DFT results

SrFeIrSe₆ in P312 | r2SCAN (remark: doubtful; without LO-TO splitting) | highest phonon wavenumber at q = 0 (without LO–TO splitting) 215 cm^-1
Zr₂NiSi₂ in Immm | MACE-MPA-0 (machine-learned potential) (remark: without LO-TO splitting) | highest phonon wavenumber at q = 0 (without LO–TO splitting) 329 cm^-1
Ca₂AuO₂Br in R-3m | BEEF-vdW (remark: without LO-TO splitting) | highest phonon wavenumber at q = 0 (without LO–TO splitting) 550 cm^-1
ordered Hg₀.₈Zn₀.₂S₀.₈Se₀.₂ in R3m, in the Cd₄ZnS₄Se lattice | MACE-MPA-0 (machine-learned potential) (remark: without LO-TO splitting) | highest phonon wavenumber at q = 0 (without LO–TO splitting) 291 cm^-1
wurtzite indium phosphide in P6₃mc, uniaxial strain ∥ [11-20]: -0.8% | GFN1-xTB (tight binding) (remark: without LO-TO splitting) | highest phonon wavenumber at q = 0 (without LO–TO splitting) 338 cm^-1; vs experiment: unstrained InP (zinc blende (B3), F-43m): highest zone-centre phonon 306.9 cm⁻¹ (confocal micro-Raman)
Ta₂W₂Mo in I4mm, uniaxial strain ∥ [100]: +2% | EAM (force field) (remark: without LO-TO splitting) | highest phonon wavenumber at q = 0 (without LO–TO splitting) 201 cm^-1
Ge₃Se₄ in Pbam | PBEsol (remark: without LO-TO splitting) | highest phonon wavenumber at q = 0 (without LO–TO splitting) 234 cm^-1
CuCd₂InSe₄ in Cm, (010)-plane biaxial strain: +1% | PBEsol (remark: without LO-TO splitting) | highest phonon wavenumber at q = 0 (without LO–TO splitting) 200 cm^-1
Al4SiC4 in P63mc, +2.25% uniaxial strain along [11-20], other dimensions held | r2SCAN (remark: without LO-TO splitting) | highest phonon wavenumber at q = 0 (without LO–TO splitting) 911 cm^-1
L12 Pt₃Sn in Pm-3m, (111)-plane biaxial strain: +1% | HSE06 (remark: without LO-TO splitting) | highest phonon wavenumber at q = 0 (without LO–TO splitting) 172 cm^-1
MgAu₂O₄ in I4₁/a | PBEsol (remark: without LO-TO splitting) | highest phonon wavenumber at q = 0 (without LO–TO splitting) 623 cm^-1
Ge₂MnSe₄ in R-3m | r²SCAN+rVV10 (remark: without LO-TO splitting) | highest phonon wavenumber at q = 0 (without LO–TO splitting) 259 cm^-1
ordered TaNi₂Al₁.₅Ga₁.₅ in I4/mmm, in the V₂Ni₄Al₃Ga₃ lattice | PBEsol (remark: without LO-TO splitting) | highest phonon wavenumber at q = 0 (without LO–TO splitting) 364 cm^-1
Y₂O₃ (yttrium oxide) in Pbcn, at p = 20 GPa | r2SCAN (remark: without LO-TO splitting) | highest phonon wavenumber at q = 0 (without LO–TO splitting) 652 cm^-1; vs experiment: Y2O3 (Ia-3) at ambient pressure: highest zone-centre phonon 592 cm⁻¹ (powder, Raman)
ordered In₀.₅Al₀.₅Cl₃ in C2, (001)-plane biaxial strain: +0.5% | HSE06+D3 (remark: without LO-TO splitting) | highest phonon wavenumber at q = 0 (without LO–TO splitting) 376 cm^-1
Ga₂AlP₂Sb in P3m1 | PBEsol (remark: without LO-TO splitting) | highest phonon wavenumber at q = 0 (without LO–TO splitting) 418 cm^-1